LaPdCu intermetallic in Pnma | DFT (r2SCAN) | volume per atom: 20.9 Å³/atom
V$_3$MoN$_4$ (vanadium molybdenum nitride) in P6$_3$/mmc | DFT (PBE) | volume per atom: 9.0 Å³/atom
MgTiNi$_2$H$_6$ (magnesium titanium nickel hydride) in Amm2 | DFT (r2SCAN) | volume per atom: 7.2 Å³/atom
ZrGeO$_4$ in I4$_1$/amd | DFT (r2SCAN) | volume per atom: 11.8 Å³/atom; vs experimental value: ZrGeO4 (I41/a): volume 10.41 Å³/atom (diffraction)
Sr5Co2Fe2O11 in I4/mmm | DFT (r2SCAN) | volume per atom: 13.2 Å³/atom
CsTiF$_5$ (cesium titanium fluoride) in Fmm2 | DFT (PBE) | volume per atom: 36.0 Å³/atom
K$_2$LiAlH$_6$ (potassium lithium aluminum hydride) in P6$_3$mc | DFT (r2SCAN) | volume per atom: 12.2 Å³/atom
Mn$_3$O$_4$Br in P4/nmm | DFT (PBE) | volume per atom: 17.2 Å³/atom
NaSrSb (sodium strontium antimonide) in F$\bar{4}$3m | r2SCAN+rVV10 | volume per atom: 36.6 Å³/atom
CsYMgF$_6$ (cesium yttrium magnesium fluoride) in Imma | DFT (r2SCAN) | volume per atom: 18.0 Å³/atom
RbO$_2$ (rubidium oxide) in I4/mmm | DFT (r2SCAN) | volume per atom: 19.3 Å³/atom; vs experimental value: volume 21.23 Å³/atom (diffraction)
Y$_2$FeC$_4$ (yttrium iron carbide) in Ibam | DFT (r2SCAN) | volume per atom: 12.9 Å³/atom
Sn$_4$SCl$_6$ in Imm2 | HSEsol | volume per atom: 26.3 Å³/atom
AcSe (actinium selenide) in P6$_3$/mmc | r2SCAN+rVV10 | volume per atom: 31.8 Å³/atom
Ba5CaSi2O10 in C2 | DFT (r2SCAN) | volume per atom: 16.6 Å³/atom
Al$_3$BO$_6$ in P$\bar{1}$ | DFT (r2SCAN) | volume per atom: 8.2 Å³/atom